Computed values

compound & space group & case & theory & remark & result & measured \\
\hline
Mg2ScZrAu2In2 & P-4m2 & - & vdW-DF3-opt2 & - & density of states N(E) averaged over approximately EF ± 0.2 eV 0.358 states/eV per atom & - \\
SrCaO2 & I41/amd & +3% axial strain along [110] at fixed cross-section & r2SCAN & - & mean nearest-neighbour distance 2.423 Å; shortest Sr–neighbor distance in the first coordination shell 2.540 Å; largest Sr–ligand distance in the first coordination shell 2.579 Å & - \\
WP2 & C2/m & +3% uniaxial strain along [100] & r2SCAN & - & wavenumber of the lowest-lying optical phonon at the Brillouin zone centre (negative if imaginary) 126.3 cm⁻¹ & - \\
CdIrNiPb & F-43m & - & HSE06 & - & wavenumber of the lowest-lying optical phonon at the Brillouin zone centre (negative if imaginary) 66.59 cm⁻¹ & - \\
Sr2Mg2SiGe & P4mm & -1.5% uniaxial strain along [110] & PBEsol & - & wavenumber of the lowest-lying optical phonon at the Brillouin zone centre (negative if imaginary) 94.69 cm⁻¹ & - \\
ferroelectric lithium metatantalate & R3c & under biaxial strain of +1.5% in the (0001) plane & r2SCAN & - & average volume per atom 10.7 Å^3/atom & unstrained LiTaO3 (R3c): volume = 10.57 Å³/atom (293 K, diffraction) \\
K6B2As3P & P1 & - & MACE-MPA-0 (machine-learned potential) & - & transverse wave speed cT in a polycrystalline solid 1.850 km/s; elastic Debye temperature θD 197.1 K & - \\
MgCd3Se4 & P3m1 & - & GW (G₀W₀@r²SCAN) & - & calculated bandgap 2.05 eV & - \\
Fe2In3 & P-3m1 & - & PET-OMat-S (machine-learned potential) & - & average volume per atom 19.4 Å^3/atom & - \\
InAl3N3As & R3m & under biaxial strain of +1.5% in the (0001) plane & HSE12s+SOC & - & density of states N(E) averaged over approximately EF ± 0.2 eV 0.075 states/eV per atom; mean in-plane stress (negative in compression) 3.944 GPa & - \\
NaLi3Sr2O4 & Cm & - & r2SCAN & - & modulus of rigidity (Hill average) 43.33 GPa; aggregate Young's modulus Y (VRH) 109.3 GPa; maximum zone-centre vibrational frequency of the computational cell 563.2 cm⁻¹; energy of mixing ΔE_mix (reference states: Na2SrO2 and Li2SrO2, both in space group P-3m1) 22.71 meV per atom; ν (Hill average) 0.261; vL (polycrystal) 6.065 km/s & - \\
InGaAsSb & Cc & - & r2SCAN & without LO-TO splitting & highest phonon wavenumber at q = 0 (without LO–TO splitting) 246 cm⁻¹ & - \\